Computed values

compound & space group & system & lab value & functional & result \\
\hline
HfS$_2$ & - & freestanding sheet & - & PBEsol & computed maximum gap around the Fermi energy 1.107 eV; computed gap between the highest occupied and lowest unoccupied levels 1.107 eV \\
theophrastite (H$_2$NiO$_2$) & - & Vac$_\text{O}^{0}$ defect, 45 atoms per supercell & undoped H2NiO2 (P-3m1): band gap = 3.5 eV (powder, UV-Vis diffuse reflectance edge) & HSE06 & computed maximum gap around the Fermi energy 4.166 eV; computed gap between the highest occupied and lowest unoccupied levels 4.166 eV; total magnetization of the cell 18 μ_B; highest spin magnetic moment among all atomic sites 1.737 μ_B \\
alpha-quartz BeF2 & P3121 & O substituting for F, 5.56% O & - & PBE0@PBE & computed maximum gap around the Fermi energy 5.088 eV; computed gap between the highest occupied and lowest unoccupied levels 4.787 eV; total magnetization of the cell 1 μ_B; highest spin magnetic moment among all atomic sites 0.515 μ_B \\
CsAuSe & Cmcm & neutral Cs vacancy, 24-atom cell & - & PBE+D4 & computed maximum gap around the Fermi energy 1.802 eV; computed gap between the highest occupied and lowest unoccupied levels 0.000 eV \\